First-principles data

In6Mg2SrBa [C222] was studied in DFT-HSE06, where its atomic volume equals 28.9 Å³ per atom.

RhIr2VY2 [C2/m] was studied in PET-OMAD-S (machine-learned potential), where its atomic volume equals 17.3 Å³ per atom.

Within DFT-PBEsol, Cu2La3 [I4/mmm] is found to have an atomic volume of 25.0 Å³ per atom.

TaS2 [Cm] was studied in rev-vdW-DF2, where its atomic volume equals 19.1 Å³ per atom. Experiment gives TaS2 (Fmm2) a volume of 35.06 Å³/atom (diffraction).